| Crystal | Space group | Case | experiment | Functional | Remark | Result |
|---|---|---|---|---|---|---|
| B1 TaC | - | neutral oxygen at an interstitial site, supercell of 32 atoms | - | DFT-PBE | - | maximum atomic displacement in the host lattice 0.356 Å |
| rhombohedral Zn₅SeTe₄ | R3m | - | - | DFT (r2SCAN) | - | electron effective mass 0.14 m₀ |
| hexagonal SrZn₅ intermetallic | P6/mmm | - | - | DFT-PBE | - | electronic DOS in a window of about ±0.4 eV centered on the Fermi energy 0.357 states/eV per atom |
| ilmenite-type SnMgO₃ | - | - | - | DFT-PBE | - | theoretical minimum direct band gap 2.786 eV |
| orthorhombic PdNiSi₂ (palladium nickel silicide) | Pmn2₁ | (100) face, slab thickness = 6.8 Å | - | DFT-PBE | - | electronic DOS in a window of about ±0.2 eV centered on the Fermi energy 0.442 states/eV per atom |
| triclinic Al₄B₂₄CN₂₇ | P1 | - | - | DFT (LDA) | - | maximum site-projected spin moment 0.316 Bohr magnetons |
| O'3-NiNaO₂(100) surface | - | slab thickness = 5.0 Å | - | DFT (r2SCAN) | - | net magnetic moment μ 0.25 μB/atom |
| cubic PbF₂(111) surface | - | slab thickness = 17.0 Å | - | DFT-PBEsol | - | γ_surf 0.23 J m-2 |
| rhombohedral InGaZnO₄ (indium gallium zinc oxide) | R3m | (112̄0) face, slab thickness = 6.6 Å | - | vdW-DF-cx | - | γ_surf 1.32 J m-2 |
| GaTlSSe | - | neutral sulfur antisite on the selenium site in a sheet, supercell of 36 atoms | - | PBE+D3(BJ) | doubtful | ionization potential 5.35 eV |
| rhombohedral GaAlO₃ (gallium aluminum oxide) | R3c | aluminum-site germanium, 25% Ge doping | - | DFT-PBE | doubtful: the moment doesn't fit the electron count, so bands are partly filled on this k-mesh | total spin moment per cell 0.611 Bohr magnetons; maximum site-projected spin moment 0.171 Bohr magnetons |
| monoclinic Li₂GaAlO₄ (lithium gallium aluminum oxide) | C2/m | (010) face, slab thickness = 7.1 Å | - | HSE06@PBE | - | ionization potential 7.11 eV |
| hexagonal WS₂ (tungsten sulfide) | P6₃/mmc | atomically thin sheet, 2 ML | WS2 (R3m): electron affinity 3.62 eV (film, 1 layer, inverse photoemission with UPS) | DFT (LDA) | - | electron affinity 4.28 eV |
| pyrite-type OsS₂ | Pa3̄ | - | - | DFT (r2SCAN) | - | theoretical minimum direct band gap 0.494 eV |
| monoclinic Ti₂GeSi₃ | C2 | - | - | vdW-DF-C09 | doubtful: it includes the strain energy of another functional's geometry | E_form -0.58 eV/atom |
| monoclinic V₂SbTeS | P2₁/m | - | - | DFT-PBE | doubtful: it includes the strain energy of another functional's geometry | E_form -0.47 eV/atom |
| monoclinic Ti₂HfSiO₈ | Pm | - | - | DFT-PBEsol | - | harmonic average of the effective mass of holes over crystal directions 1.853 m₀ |
| V2CN | P4/mmm | - | - | DFT-PBE | - | electronic DOS in a window of about ±0.2 eV centered on the Fermi energy 0.673 states/eV per atom; average Fermi velocity 4.431 10⁵ m/s |
| tetragonal In₃P₂As(100) surface | I4̄m2 | slab thickness = 6.4 Å | - | hybrid DFT (HSE06) | - | electron affinity 4.25 eV |
| hexagonal Y₄As₂S₃ | P6̄m2 | yttrium-site lanthanum (10-fold site), site fraction 1/12 | - | DFT-PBE | doubtful: it includes the strain energy of another functional's geometry | ΔE_sub -0.04 eV |
| monoclinic Ga₂InAl₃P₃As₃ | Cm | - | - | DFT (r2SCAN) | doubtful: it includes the strain energy of another functional's geometry | energy of mixing ΔE_mix (reference states: AlGaPAs and AlInPAs, both in space group R3m) -2.675 meV/atom |
| SbAlSe3 | P3m1 | Ti substituting for Sb, 25% Ti | - | DFT (LDA) | doubtful: the moment doesn't fit the electron count, so bands are partly filled on this k-mesh | total spin moment per cell 0.777 Bohr magnetons; maximum site-projected spin moment 0.585 Bohr magnetons |
| monoclinic WMo₂S₆ (tungsten molybdenum sulfide) | Cm | atomically thin sheet, 2 ML | - | optB86b-vdW | doubtful | electron affinity 4.37 eV |
| In2Ga8As5Sb5 | P1 | neutral As vacancy (site 2 of 5), 40-atom cell, from the pure elements | - | SevenNet-l3i5 (machine-learned potential) | - | E_form 2.21 eV |
| monoclinic SiGe | Cm | neutral germanium-site vacancy (site 1 of 5), 30-atom simulation cell, Ge-rich chemical potentials | - | DFT-PBE | - | E_form 2.86 eV |
| rhombohedral GaS (gallium sulfide) | R3̄m | atomically thin sheet, thickness 1 layer | - | HSE06@PBE | - | electron affinity 3.35 eV |
| GaInO₃ II | - | - | GaInO3 (β-Ga2O3 type, C2/m): band gap 3.3 eV (approximate) | DFT-PBEsol | - | theoretical Eg 1.49 eV |
| SrF₂ (strontium fluoride) | - | (110)-oriented film, around 8 angstroms thick, outermost strontium swapped out for barium | - | HSE06@PBE | - | electron affinity 0.66 eV |
| GeSe | - | selenium-site antimony in a sheet, -1% in-plane biaxial strain, 1 in 16 substituted | - | PBE+D3(BJ) | doubtful | electron affinity 4.27 eV |
| trigonal InGaSb₂ (indium gallium antimonide) | P3m1 | antimony-site selenium (site 5 of 6), site fraction 1/18 | - | DFT (LDA) | doubtful | ΔE_sub -0.49 eV |
| MgNiF4 | Cmmm | - | - | DFT-PBE | - | net magnetic moment μ 0.33 μB/atom |
| trigonal SnGe₂SeTe₂ | P3m1 | - | - | PBE0@PBE | - | theoretical Eg 1.01 eV |